{"compound": "cubic KIn₂Ga", "space_group": "F4̄3m, cubic", "method": "PET-MAD-S 1.6 (machine-learned potential)", "mean atomic volume [Å³ per atom]": 27}
{"compound": "tetragonal ordered Ru₂Sb₀.₅P₀.₅", "space_group": "P4mm, tetragonal", "method": "PET-OMat-S (machine-learned potential)", "mean atomic volume [Å³ per atom]": 16}
{"compound": "rhombohedral Ti₅V₂C₂N₅", "space_group": "R3m, rhombohedral", "system": "+3% biaxial strain in the (0001) plane", "method": "PET-OMAD-S (machine-learned potential)", "mean atomic volume [Å³ per atom]": 10}
{"compound": "3C-carborundum", "system": "+3% biaxial strain in the (111) plane", "method": "PBE", "mean atomic volume [Å³ per atom]": 11, "experiment": "unstrained SiC (F-43m): volume 10.35 Å³/atom (diffraction)"}
{"compound": "orthorhombic HfTa₃Si₄", "space_group": "Pmmm, orthorhombic", "system": "at 5 GPa", "method": "PBEsol", "mean atomic volume [Å³ per atom]": 15}
{"compound": "calcite (calcium carbonate)", "method": "MACE-MPA-0 (machine-learned potential)", "mean atomic volume [Å³ per atom]": 13, "experiment": "volume 12.26 Å³/atom (diffraction)"}
{"compound": "Ta3SbO10", "space_group": "Amm2", "method": "PET-OMat-S (machine-learned potential)", "mean atomic volume [Å³ per atom]": 18}
{"compound": "monoclinic BiSbSe₃", "space_group": "C2, monoclinic", "method": "PBEsol+D3(BJ)", "mean atomic volume [Å³ per atom]": 25}
{"compound": "WMoS2Se2", "space_group": "P3m1", "system": "-1.5% biaxial strain in the (0001) plane", "method": "r2SCAN+D3(BJ)", "mean atomic volume [Å³ per atom]": 19}
{"compound": "trigonal lanthanum yttriate", "space_group": "P3m1, trigonal", "method": "PET-MAD-S 1.6 (machine-learned potential)", "mean atomic volume [Å³ per atom]": 15}
{"compound": "CdZnTe2", "space_group": "I4/mcm", "method": "PBEsol", "mean atomic volume [Å³ per atom]": 25}
{"compound": "In5AlSb6", "space_group": "Immm", "method": "PBE", "mean atomic volume [Å³ per atom]": 28}
{"compound": "tetragonal ordered Ga₀.₇₅Al₀.₂₅As", "space_group": "I4̄2m, tetragonal", "system": "+1% biaxial strain in the (100) plane", "method": "GFN1-xTB (tight binding)", "mean atomic volume [Å³ per atom]": 24}
{"compound": "monoclinic ordered YSc₀.₅In₀.₅N₂", "space_group": "C2/m, monoclinic", "system": "-2.4% uniaxial strain along [001]", "method": "PET-MAD-S 1.6+D3(BJ) (machine-learned potential)", "mean atomic volume [Å³ per atom]": 13}
{"compound": "P4S5", "space_group": "P21/m", "method": "PET-OMat-S+D3(BJ) (machine-learned potential)", "mean atomic volume [Å³ per atom]": 22, "experiment": "volume 23.20 Å³/atom (diffraction)"}
{"compound": "monoclinic ordered Hf₀.₂₅Ti₀.₇₅Si₀.₅Ge₀.₅", "space_group": "Pm, monoclinic", "system": "-3.6% uniaxial strain along [100]", "method": "PBE", "mean atomic volume [Å³ per atom]": 16}
{"compound": "CoAgCu2", "space_group": "P4/mmm", "system": "at 2.5 GPa", "method": "PET-OMat-S (machine-learned potential)", "mean atomic volume [Å³ per atom]": 13}
{"compound": "rhombohedral K₂Li₂AsBr", "space_group": "R3m, rhombohedral", "method": "r²SCAN", "mean atomic volume [Å³ per atom]": 34}
{"compound": "monoclinic YSc₆InN₈", "space_group": "C2/m, monoclinic", "system": "+2.4% uniaxial strain along [001]", "method": "SevenNet-0 (machine-learned potential)", "mean atomic volume [Å³ per atom]": 12}
{"compound": "Zr4CN3", "space_group": "R-3m", "system": "+2.4% biaxial strain in the (0001) plane", "method": "PET-OMat-S (machine-learned potential)", "mean atomic volume [Å³ per atom]": 13}
{"compound": "tetragonal ZnGeTe₂", "space_group": "P4/mmm, tetragonal", "method": "PBEsol", "mean atomic volume [Å³ per atom]": 24}
{"compound": "fluorite-type nickel disilicide", "system": "at 16 GPa", "method": "PBEsol", "mean atomic volume [Å³ per atom]": 12, "experiment": "NiSi2 (Fm-3m) at ambient pressure: volume 13.17 Å³/atom (diffraction)"}
{"compound": "rhombohedral LaBiAl₂O₆", "space_group": "R32, rhombohedral", "method": "MACE-MPA-0+D3(BJ) (machine-learned potential)", "mean atomic volume [Å³ per atom]": 11}
{"compound": "trigonal LiPdGaF₆", "space_group": "P3̄1c, trigonal", "system": "+2% biaxial strain in the (0001) plane", "method": "PBEsol", "mean atomic volume [Å³ per atom]": 11}